Computed values

[HSE06+D3(BJ)] IGZO (InGaZnO₄) (R3m, #160), (11-20) face, 5.0-Å-thick slab (remark: doubtful: the cells may differ in a second way, such as a distortion that only some of them made, so their differences needn't come from the stated change): theoretical band gap = 2.6 eV [experiment: bulk InGaZnO4 (R-3m): band gap 3.27 eV (powder, optical gap)]